Calculated properties

| Formula | Symmetry | experimental value | Method | Theoretical energy gap [eV] |
|---|---|---|---|---|
| aluminium arsenite (AlAsO3) | R-3, no. 148 | - | HSE06 hybrid DFT | 5.1 |
| BaAl2O(BO3)2 | R32, no. 155 | optical gap = 6.19 eV | HSE06 hybrid DFT | 6.3 |
| Sr3Sc4O9 | R3, no. 146 | - | r2SCAN0 | 6.1 |
| Mg7SiN6 | Ibam | - | HSE06 hybrid DFT | 2.8 |